cubic perovskite TlMnCl3 (Pm-3m) by BEEF-vdW -> bulk modulus 29 GPa
CuSe3Br (Pmna) by r2SCANh -> bulk modulus 21 GPa
cubic EuTiO3 by LAK -> bulk modulus 193 GPa [experiment: bulk modulus 180.9 GPa (cubic perovskite, powder, 300 K, high-pressure x-ray diffraction)]
chalcopyrite CdGeAs2 by OFR2 -> bulk modulus 63 GPa [experiment: bulk modulus 69.9 GPa (from the measured elastic constants of Hailing et al. 1982)]
sylvanite AgAuTe4 by LAK -> bulk modulus 27 GPa [experiment: bulk modulus 41.1 GPa (low-pressure monoclinic P2/c, single crystal, 300 K, high-pressure XRD)]
rock-salt CsF by PET-MAD, Reuss's bound at 300 K, on a structure that the potential relaxed and DFT didn't -> bulk modulus 21 GPa [experiment: bulk modulus 23.5 GPa (rock-salt)]
rhombohedral Bi2Te3 by BEEF-vdW -> bulk modulus 12 GPa [experiment: bulk modulus 37.4 GPa (at room temperature)]
AlB2-type CrB2 (P6/mmm) by revTPSS -> bulk modulus 268 GPa [experiment: bulk modulus 228 GPa]
Nb2SnC MAX phase (P63/mmc) by r²SCAN -> bulk modulus 171 GPa [experiment: bulk modulus 180 GPa (211 MAX phase, hexagonal, powder, 300 K, high-pressure synchrotron XRD in DAC)]
Bi2MnTe4 (R-3m) by r2SCAN+D3, Reuss's bound, as under hydrostatic pressure (remark: D3 may have made this false) -> bulk modulus 30 GPa
Be4Si2O7(OH)2 (Cmc2_1) by HSE -> bulk modulus 79 GPa [experiment: bulk modulus 72 GPa (bertrandite, high-pressure X-ray diffraction)]
C15 ZrCr2 by LDA -> bulk modulus 205 GPa [experiment: bulk modulus 162 GPa (C15)]
half-Heusler HfNiSn (F-43m) by r2SCAN+D4 -> bulk modulus 141 GPa
cubic FeV2O4 by r2SCAN+rVV10 -> bulk modulus 207 GPa
orthorhombic GdFeO3 by GGA-PBEsol -> bulk modulus 180 GPa [experiment: bulk modulus 182 GPa (GdFeO3-type perovskite, isothermal, from high-pressure compression)]
K2Ca(CO3)2 (R-3m) by r2SCAN+rVV10 -> bulk modulus 58 GPa [experiment: bulk modulus 46.9 GPa (single crystal, 295 K, single-crystal and powder synchrotron XRD in a diamond anvil cell)]